Q: What does PBE give for InBN2 (space group R3, rhombohedral) (remark: doubtful: it includes the strain energy of another functional's geometry)?
A: The formation energy per atom is -0.19 eV per atom.

Q: What does BLYP give for RuPtNi2Si4 (ruthenium platinum nickel silicide) (space group Pm, monoclinic) (remark: doubtful: it relaxed to a cell whose proportions differ from the given one's by over 8%)?
A: The formation energy per atom is -0.37 eV per atom.

Task: estimate the PBEsol result for Mn2AlTaO6 (manganese aluminum tantalum oxide) (space group Fm-3m, cubic) (remark: not the ground state).
Answer: formation energy per atom -2.03 eV per atom

Q: What does vdW-DF-cx give for Mn2NiAuSb2 (manganese nickel gold antimonide) (space group R3m, rhombohedral) (remark: doubtful: it includes the strain energy of another functional's geometry)?
A: The formation energy per atom is 0.10 eV per atom.

Q: What does vdW-DF-C09 give for ZrTiBr3Cl3 (space group P31m)?
A: The formation energy per atom is -2.03 eV per atom.

Q: What does rev-vdW-DF2 give for TaWS4 (tantalum tungsten sulfide) (space group P-6m2, hexagonal)?
A: The formation energy per atom is -1.07 eV per atom.

Task: estimate the RPBE result for ordered Hf0.75Zr0.25Se2 (space group P-42m, tetragonal) (remark: doubtful: it includes the strain energy of another functional's geometry).
Answer: formation energy per atom -0.93 eV per atom

Q: What does PBE give for Cu4SnBi10 (space group R3m) (remark: doubtful: the cell's symmetry or starting geometry may have kept it from a lower structure)?
A: The formation energy per atom is 0.29 eV per atom.

Q: What does PBEsol give for Cd2AsCl (space group P3m1)?
A: The formation energy per atom is -0.33 eV per atom.

Q: What does r2SCAN give for Ge2SbInTe5 (space group P3m1, trigonal) (remark: doubtful: it includes the strain energy of another functional's geometry)?
A: The formation energy per atom is -0.14 eV per atom.

Q: What does AM05 give for a sheet of HfMoSe2Te2?
A: The formation energy per atom is -0.59 eV per atom.

Task: estimate the LAK result for Ca2HfZrO6 (calcium hafnium zirconium oxide) (space group Fm-3m, cubic).
Answer: formation energy per atom -3.52 eV per atom

Task: estimate the SevenNet-l3i5 (machine-learned potential) result for VCr2N3 (space group R32).
Answer: formation energy per atom -0.77 eV per atom

Task: estimate the PBE result for TaNbN2 (space group Pmm2) (remark: doubtful: it includes the strain energy of another functional's geometry).
Answer: formation energy per atom -1.15 eV per atom

Q: What does SevenNet-l3i5 (machine-learned potential) give for TaNb3As2N2 (space group Pmm2, orthorhombic) (remark: doubtful: it relaxed to a cell whose proportions differ from the given one's by over 8%)?
A: The formation energy per atom is -0.58 eV per atom.

Task: estimate the PBE result for AlTaN2O (space group Fmmm).
Answer: formation energy per atom -0.89 eV per atom

Q: What does SevenNet-0 (machine-learned potential) give for calcium nitride chloride (Ca2NCl) (space group P-3m1, trigonal)?
A: The formation energy per atom is -1.58 eV per atom.

Task: estimate the PBE result for germanium telluride (GeTe) (space group P6_3/mmc, hexagonal).
Answer: formation energy per atom -0.03 eV per atom
When GeTe (R3m) is measured, the formation enthalpy is -33.4 kJ/mol (298 K).

Q: What does PBE give for La2Ru6InSi3 (space group Pmm2) (remark: doubtful: it includes the strain energy of another functional's geometry)?
A: The formation energy per atom is -0.37 eV per atom.

Task: estimate the r2SCAN result for mercuric sulfate (HgSO4) (space group F-43m, cubic) (remark: doubtful: it includes the strain energy of another functional's geometry).
Answer: formation energy per atom -0.95 eV per atom
In the lab, HgSO4 (Pmn21) shows a formation enthalpy of -707.4 kJ/mol (powder, standard thermochemical table).

Q: What does PBE give for Pt3Pb2TeS (space group R3m, rhombohedral)?
A: The formation energy per atom is -0.28 eV per atom.

Q: What does vdW-DF-cx give for Ti5Mo2C3N4 (space group Imm2, orthorhombic) (remark: doubtful: it includes the strain energy of another functional's geometry)?
A: The formation energy per atom is -1.38 eV per atom.

Task: estimate the PBEsol result for rutile tin dioxide.
Answer: formation energy per atom -1.54 eV per atom
In experiments on SnO2 (P42/mnm), the formation enthalpy is -580.7 kJ/mol (tetragonal, 298 K).

Q: What does MS2 give for zirconium silicate (ZrSiO4) (space group Cmmm, orthorhombic) (remark: doubtful: it includes the strain energy of another functional's geometry)?
A: The formation energy per atom is -2.86 eV per atom.
In experiments on ZrSiO4 (zircon, I41/amd), the formation enthalpy is -2023.8 kJ/mol (298 K).

Task: estimate the PET-OMAD-S (machine-learned potential) result for CdBe4S5 (cadmium beryllium sulfide) (space group R3m, rhombohedral).
Answer: formation energy per atom -0.93 eV per atom

Q: What does PET-OMat-S (machine-learned potential) give for NdLaAl2Si2 (neodymium lanthanum aluminum silicide) (space group Imm2, orthorhombic)?
A: The formation energy per atom is -0.66 eV per atom.

Q: What does SCAN give for intermetallic CoPt2Cu (space group Pmmm, orthorhombic) (remark: doubtful: it includes the strain energy of another functional's geometry)?
A: The formation energy per atom is -0.22 eV per atom.

Task: estimate the SevenNet-0 (machine-learned potential) result for alpha-diplatinum silicide (remark: doubtful).
Answer: formation energy per atom -0.71 eV per atom
Experimentally, it has a formation enthalpy of -213 kJ/mol (298 K).

Q: What does SevenNet-l3i5 (machine-learned potential) give for TaSnTe4 (tantalum tin telluride) (space group P2/m, monoclinic) (remark: doubtful: it includes the strain energy of another functional's geometry)?
A: The formation energy per atom is -0.21 eV per atom.

Task: estimate the LDA result for Os2P2NF (space group Pc, monoclinic).
Answer: formation energy per atom -0.43 eV per atom

Q: What does PBE give for Hf3O (space group P312) (remark: doubtful: it includes the strain energy of another functional's geometry)?
A: The formation energy per atom is -1.31 eV per atom.

Task: estimate the PBEsol result for TiCo6Ge3Si3 (space group P6mm, hexagonal).
Answer: formation energy per atom -0.51 eV per atom